Hg4Se3S (space group P-43m, cubic) was studied in GGA-PBEsol, where its density equals 7.895 g/cm3, its mean nearest-neighbour (NN) spacing equals 2.603 Å, its unit-cell edge length a equals 6.085 Å and its mean bond length between the Hg site and its 4 nearest neighbours equals 2.636 Å. As measured, unstrained MoPb2O5 (C2/m) has a band gap of 4.25 eV (single crystal, optical absorption edge). lanarkite-type MoPb2O5 (+2% uniaxial strain along [100]) was studied in GGA-PBEsol, where its computed bandgap energy equals 2.67 eV. HgCd5S6 (space group Cm, monoclinic) (+1.5% biaxial strain in the (001) plane, other dimensions held) was studied in GGA-PBEsol, where its energy relative to the unstrained structure equals 4.161 meV atom⁻¹ and its average in-plane stress (tensile positive) equals 1.985 GPa. Within PET-OMat-S (machine-learned potential), Ni3Co3Fe2 (space group P4mm, tetragonal) is found to have a volume of 11.0 A^3/atom. Within PW91, a 2D sheet of NiO (-2% biaxial strain in its plane) is found to have a magnetization M of 0.52 μ_B/atom. Within GGA-PBEsol, WBi2O6 (space group Cmce, orthorhombic) (+1% uniaxial strain along [001]) is found to have an energy relative to the unstrained structure of 0.806 meV atom⁻¹ and a uniaxial stress σ (positive in tension) of 2.041 GPa. Ta2AsP (space group Imm2, orthorhombic) (+3% uniaxial strain along [010]) was studied in GGA-PBE, where its distance from arsenic to the furthest atom in its first coordination sphere equals 2.638 Å and its mean lateral strain ε_lat equals -1.038 %. SiGe (space group Cm, monoclinic) (+2% biaxial strain in the (001) plane) was studied in GFN1-xTB (tight binding) (remark: doubtful: the gap is so narrow that the bands may be inverted), where its m_e* equals 0.27 mₑ.